Simulation summary

r2SCAN gives intermetallic Nb₂Cd₃Ir₃ in R-3m (1 + 1 superlattice) a density of 13.61 g/cm3, a mean distance to the closest neighbouring atom of 2.865 Å, a unit-cell parameter a of 5.763 Å, a lattice parameter c of 13.99 Å, an average distance between Ir and its 12 nearest neighbours of 2.873 Å and an average distance between Cd and its 12 nearest neighbours of 2.873 Å.

HSE06 predicts that V3Mo3Si2 in R32 (1 + 1 superlattice) has a N(E) within ~0.4 eV of EF of 0.320 states/eV per atom.

DD-PBE0 gives Li₂Lu₂Pd₂SiGe in R3m (1 + 1 superlattice) a calculated electronic band gap of 0.56 eV.

As measured, Mg2Si (Fm-3m) has a formation enthalpy of -63.59 kJ/mol (cubic). PET-OMat-S (machine-learned potential) gives antifluorite Mg₂Si a formation energy of -0.15 eV atom⁻¹.

Experiment gives Mn (I-43m) a volume of 12.21 Å³/atom (298 K, diffraction). MACE-MPA-0 (machine-learned potential) gives Mn in Im-3m a V/N of 11.0 A^3/atom.

r2SCAN gives Ti4GaCuZn6 in P2/c (2 + 2 superlattice) a density of 6.769 g/cm3, a mean distance to the closest neighbouring atom of 2.607 Å, a unit-cell parameter a of 5.003 Å, a unit-cell edge length b of 9.961 Å, a lattice parameter c of 8.630 Å and a lattice angle β of the conventional cell of 125.1 degrees.

PBEsol gives Hf2Sc4CuAu in Pmmm (1 + 1 superlattice) a V/N of 19.9 A^3/atom.

TPSS predicts that TaNbMo2C2 in P3m1 has a N(E) within ~0.4 eV of EF of 0.377 states/eV per atom.